Calculated properties

Cd2OSe [I-42d, No. 122], (110)-oriented surface, film thickness 3.9 Å; r²SCAN; theoretical band gap Eg 2.2 eV
Y3ZnAl2 [P4/mmm], Ga substituting for Al, 1 in 8; SevenNet-l3i5 (machine-learned potential); substitutional energy -0.3 eV
Zn3In2Ge3N8 [Pm, No. 6], oxygen dopant on a nitrogen site (site 2 of 8), 1 of 16 replaced; r²SCAN+rVV10; substitutional energy -0.9 eV
Zr3InN [Cmcm, No. 63], neutral indium vacancy, periodic cell with 30 atoms; HSE06; D(E) averaged from about 0.4 eV below to about 0.4 eV above EF 0.459 states/eV per atom
Ti4In3 [P63/m], (10-11) surface, 7.8 Å film; vdW-DF3-opt1; D(E) averaged from about 0.2 eV below to about 0.2 eV above EF 1.275 states/eV per atom
BaLaPd2Ga2 [P-3m1], Au substituting for Pd, 1 in 8; PBEsol (remark: doubtful); substitutional energy 0.0 eV
In5AlP4Sb2 [Pmm2], neutral Sb-on-In antisite (next to 3 P and 1 Sb), 24-atom cell; r²SCAN+D3(BJ); net spin magnetic moment per cell 0.000 μB; max. atomic spin moment ms 0.000 μB
Ti5FeN6 [C2/m, No. 12], (010)-oriented surface, film thickness 4.5 Å; PBEsol (remark: not the ground state); surface energy 3.1 J m-2
Ir3Cu2 [R-3m, No. 166]; HSE12s; D(E) averaged from about 0.2 eV below to about 0.2 eV above EF 0.672 states/eV per atom
Ti2Nb5Mo [I4/mmm, No. 139], tantalum dopant on a niobium site (8-fold site), Ta doping level: 10%; r²SCAN+SOC; D(E) averaged from about 0.4 eV below to about 0.4 eV above EF 1.395 states/eV per atom
Co4InS8 [F-43m, No. 216], neutral antisite indium on the sulfur sublattice (4-fold site), 26-atom cell, chemical potentials of the pure elements; r²SCAN+rVV10 (remark: doubtful: it includes the strain energy of another functional's geometry); E_f 1.6 eV
Y3NiGa3Sn2 [P31m, No. 157], neutral antisite gallium on the tin sublattice, 27-atom cell, chemical potentials of the pure elements; PBEsol; E_f 0.0 eV
Zr2TiPdNi3P4 [Pm, No. 6]; SevenNet-l3i5 (machine-learned potential); formation energy from the elements -1.0 eV per atom
Al2NP [Cm, No. 8]; PBEsol (remark: doubtful: the gap is so narrow that the bands may be crossed or inverted); theoretical band gap Eg 0.1 eV
Ca2MgWN4 [Pmn21, No. 31]; TASK; reciprocal of the direction-averaged inverse hole effective mass 2.214 m0
cubic BAs [F-43m, No. 216], chlorine dopant on an arsenic site, 1 of 27 replaced; HSE06 (remark: doubtful: it includes the strain energy of another functional's geometry); substitutional energy 5.0 eV
Mo4Cr3 [I4/mmm], (100) surface, 7.5 Å film; HSE06; D(E) averaged from about 0.2 eV below to about 0.2 eV above EF 0.629 states/eV per atom
Li2PbF6 [P-31m, No. 162]; PBEsol; bulk modulus B 56 GPa
hexagonal LaCl3; r²SCAN; formation energy from the elements -2.8 eV per atom [expt.: formation enthalpy -1071.1 kJ/mol (298.15 K)]
hexagonal LiO [P63/mmc]; HSE06; theoretical band gap Eg 4.5 eV [expt.: optical gap 3.0 eV (powder, 295 K, UV/Vis diffuse reflectance)]
Na2PdH6 [Fm-3m, No. 225], (111)-oriented surface, film thickness 8.3 Å; HSE06+BSE; electron–hole binding energy of the lowest direct excitonic state 1.383 eV
Al6N2P3As [Cm, No. 8], zinc dopant on an aluminum site (site 6 of 6), 1 of 18 replaced; HSE06; theoretical largest energy gap near the Fermi level 0.835 eV; theoretical energy separation between the highest filled and lowest empty states 0.000 eV
ScNbPd6 [P4/mmm, No. 123], platinum dopant on a palladium site (next to 4 Nb and 8 Pd), 1 of 24 replaced; r²SCAN; lattice parameter a 3.944 Å; unit-cell parameter c 7.949 Å; ⟨d⟩ from the doped site to its 12 NNs 2.774 Å; lattice volume change on a per-atom basis 0.097 %
Cd2SnS2Se [P3m1, No. 156]; r²SCAN; theoretical energy separation between the highest filled and lowest empty states 0.113 eV
Y2PtN2 [I4/mmm, No. 139]; rMS-RPBEl; D(E) averaged from about 0.4 eV below to about 0.4 eV above EF 0.155 states/eV per atom
Sc2Se3 [R-3m], sheet, 1 layer; vdW-DF; E_vac − E_VBM 6.4 eV
K2PbSnAs2 [P3m1, No. 156], (11-20)-oriented surface, film thickness 4.2 Å; HISS+SOC; E_vac − E_VBM 3.9 eV
MoNi5 [Cmmm], Fe substituting for Ni (site 3 of 3), 1 in 30; r²SCAN; lattice parameter a 3.558 Å; b 10.60 Å; unit-cell parameter c 3.581 Å; ⟨d⟩ from the doped site to its 12 NNs 2.526 Å; lattice volume change on a per-atom basis 0.464 %
RuCuAl4 [P4/mmm, No. 123]; PET-OMAD-S (machine-learned potential); formation energy from the elements -0.2 eV per atom
V3Rh5 [Amm2, No. 38], neutral antisite vanadium on the rhodium sublattice (site 3 of 3), periodic cell with 32 atoms; optB88-vdW; D(E) averaged from about 0.4 eV below to about 0.4 eV above EF 1.085 states/eV per atom
Sc2ZrCo3 [P4/mmm, No. 123]; PBEsol; formation energy from the elements -0.4 eV per atom
CaIrO4 [P21/c, No. 14], (010)-oriented surface, film thickness 5.1 Å; r²SCAN; max. atomic spin moment ms 0.373 μB